Simulation summary

With HSE06, we obtain for GaCuMg4 (I422) (under 2 GPa) a calculated band gap of 0.00 eV. Calculations on ScKSSe (R3m) with r2SCAN yield a calculated band gap of 1.85 eV. Calculations on SnAlPd2 (P2_1/c) with HSE06 yield a calculated band gap of 0.00 eV. With HSE06, we obtain for ZrSiS4 (I41/amd) (at 4 GPa) a calculated band gap of 2.54 eV. With evGW@r2SCAN, we obtain for C10H12N2 (Cc) (under 0.5 GPa) a calculated band gap of 5.60 eV. With r2SCAN+SOC, we obtain for Sn3Pd7 (C2/m) (+3% (001) biaxial strain, out-of-plane dimension fixed) a calculated band gap of 0.00 eV. Calculations on NiPt2Hf (I4/mmm) with PBEsol+SOC yield a calculated band gap of 0.00 eV. With HSE06, we obtain for Nb4CdCaO12 (C2/m) a calculated band gap of 4.87 eV. With DD-PBE0, we obtain for C10H6Br2N4 (P-1) a calculated band gap of 3.58 eV. Calculations on Pu3Al (P4mm) (+3.6% biaxial strain in the (001) plane) with GAM yield a calculated band gap of 0.00 eV. With GW (G₀W₀@r2SCAN), we obtain for ScSb3Se4Te2 (Cm) (-3% uniaxial strain along [010], other dimensions held) a calculated band gap of 0.89 eV. Calculations on Ca4SbBr5 (C2/m) with HSE06 yield a calculated band gap of 2.15 eV. With HSE12s, we obtain for CuMo4GeC2 (P-6m2) a calculated band gap of 0.00 eV. Calculations on HgGe2SnSe4 (Cmmm) (in the HgGe2SnS4 lattice) with HSE06 yield a calculated band gap of 0.00 eV. With PBEsol, we obtain for Al2Ga3In2Sb7 (R3m) a calculated band gap of 0.00 eV. Calculations on Mn2Ge (P63/mmc) (-2% uniaxial strain along [0001]) with PBEsol+DMFT yield a calculated band gap of 0.00 eV. With HISS, we obtain for VNa2S2F (C2/m) (sheared by +1.12% between the [010] and [100] axes) (remark: doubtful) a calculated band gap of 2.46 eV. Calculations on AgCo2Hf2 (P4/mbm) with vdW-DF3-opt2 yield a calculated band gap of 0.00 eV. Calculations on V2Pt3Zn (P4/mmm) (+1.6% biaxial strain in the (110) plane, other dimensions held) with r2SCAN yield a calculated band gap of 0.00 eV. With SCAN+rVV10, we obtain for Ta2MgO6 (P4_2/mnm) (-4.5% (001) biaxial strain, out-of-plane dimension fixed) a calculated band gap of 3.65 eV. When unstrained Ta2MgO6 (P42/mnm) is measured, the band gap is 4.28 eV (absorption edge in optical transmission). Calculations on CO2 (Pnma) (at 1 GPa) with rVV10 yield a calculated band gap of 6.37 eV. Calculations on Bi2Al3AgSe2 (P-4m2) (under 3 GPa) with sX-LDA yield a calculated band gap of 0.19 eV. Calculations on C10HgMn2O10 (P-1) (under 1.5 GPa) with HSE06 yield a calculated band gap of 3.82 eV. With SCAN0, we obtain for Cd3Zn2SSe4 (R3m) a calculated band gap of 2.50 eV.